DFT results

Q: What does HSE06 give for intermetallic ZrCo5 (F-43m)?
A: The largest spin moment on one atom is 1.956 μB.

Q: What does HSE06 give for rubidium vanadium iodide (RbVI3) (P63/mmc) (on the lattice of CsVI3)?
A: The largest spin moment on one atom is 2.819 μB.
In experiments on unstrained RbVI3 (P63/mmc), the ordered moment is 1.4 μB (for V, extrapolated to 0 K).

Q: What does HSE06 give for tantalum molybdenum chromium nitride (TaMo2CrN2) (P4mm) (remark: doubtful)?
A: The largest spin moment on one atom is 2.722 μB.

Q: What does HSE06 give for ruthenium aluminum chloride (RuAlCl6) (R-3m) (-1% uniaxial strain along [0001]) (remark: not the ground state)?
A: The largest spin moment on one atom is 0.865 μB.

Q: What does HSE06 give for vanadium sulfide (VS) (Cm) (on the lattice of NbS)?
A: The largest spin moment on one atom is 2.116 μB.

Task: estimate the HISS result for vanadium sulfide (VS2) (R3m) (-3.6% uniaxial strain along [1-100]).
Answer: largest spin moment on one atom 1.107 μB

Q: What does r2SCAN+rVV10 give for ilmenite-type NiMnO3?
A: The largest spin moment on one atom is 2.552 μB.
When it is measured, the ordered moment is 2.2 μB (for Mn, neutron diffraction).

Task: estimate the r2SCAN result for sodium iridium fluoride (NaIrF6) (R-3) (+3% uniaxial strain along [1-100]) (remark: doubtful: the cells may be in different spin or electronic states, so their differences needn't come from the stated change).
Answer: largest spin moment on one atom 1.066 μB and energy relative to the unstrained cell -10.45 meV/atom

Q: What does HSE06 give for cobalt bismuth oxide (CoBi2O6) (P-31m) (+2.4% uniaxial strain along [0001])?
A: The largest spin moment on one atom is 2.764 μB.

Task: estimate the LDA result for intermetallic Sc2VMoGa2 (P-4m2) (remark: doubtful).
Answer: largest spin moment on one atom 0.000 μB

Q: What does HSE06+D3(BJ) give for CrSiTe3 (R-3) (+2.4% uniaxial strain along [1-100], other dimensions held)?
A: The largest spin moment on one atom is 3.384 μB.
Experimentally, unstrained CrSiTe3 (layered rhombohedral, R-3) has an ordered moment of 2.86 μB (single crystal, for Cr, 2 K, dc magnetization).

Task: estimate the LDA+U result for Ni4SnSiO8 (F-43m) (at 4 GPa).
Answer: largest spin moment on one atom 1.737 μB

Task: estimate the r2SCAN+rVV10 result for tungsten vanadium telluride (WVTe4) (Amm2).
Answer: largest spin moment on one atom 1.249 μB

Q: What does AM05 give for sodium lithium molybdenum fluoride (Na2LiMoF6) (Fm-3m)?
A: The largest spin moment on one atom is 2.379 μB.

Task: estimate the DD-r2SCANH result for Sr2MnSnO6 (I4/m) (+2.4% biaxial strain in the (001) plane, other dimensions held).
Answer: largest spin moment on one atom 2.925 μB

Task: estimate the HSE06 result for GdSiO (C2/m) (+2% uniaxial strain along [11-20], other dimensions held).
Answer: largest spin moment on one atom 6.938 μB, energy relative to the unstrained cell 4.497 meV/atom and uniaxial stress, positive in tension 3.981 GPa